Computed values

crystal & symmetry & functional & remark & net magnetization [μ_B/atom] & experiment \\
\hline
Cr$_{2}$GaC & P6$_{3}$/mmc, #194 & BLYP & in its own antiferromagnetic order & 0.00 & - \\
CaTi2O4-type MgCr$_{2}$O$_{4}$ & - & MS2 & in its own antiferromagnetic order & 0.00 & - \\
corundum-type V$_{2}$O$_{3}$ & - & r2SCANh & in its own antiferromagnetic order & 0.00 & - \\
cementite (Fe3C) & Pnma & revPBE+D3 & - & 1.35 & saturation moment per atom 1.2 μB (cementite, 291 K, average per Fe atom at 18 C) \\
β-pyrochlore KOs$_{2}$O$_{6}$ & - & optB88-vdW & - & 0.00 & - \\
cubic Laves phase GdAl$_{2}$ & - & PBE+D3 & - & 2.47 & saturation moment per atom 2.37 μB \\
monoclinic CrCl$_{3}$ & - & SCAN & - & 0.75 & CrCl3 (R-3): saturation moment per atom 0.72 μB (in a saturating field, magnetometry) \\
thiospinel CuRh$_{2}$S$_{4}$ & - & PBE0 & - & 0.00 & - \\
cubic Laves phase GdPt$_{2}$ & - & RPBE & in its own antiferromagnetic order & 0.00 & saturation moment per atom 2.26 μB \\
stannite Cu$_{2}$CoSnS$_{4}$ & - & optB86b-vdW & in its own antiferromagnetic order & 0.00 & - \\
brownmillerite Ca$_{2}$Fe$_{2}$O$_{5}$ & - & r2SCAN+D4 & in its own antiferromagnetic order & 0.00 & - \\
PdCrO2 & R-3m & r2SCAN+D4 & in its own antiferromagnetic order & 0.00 & - \\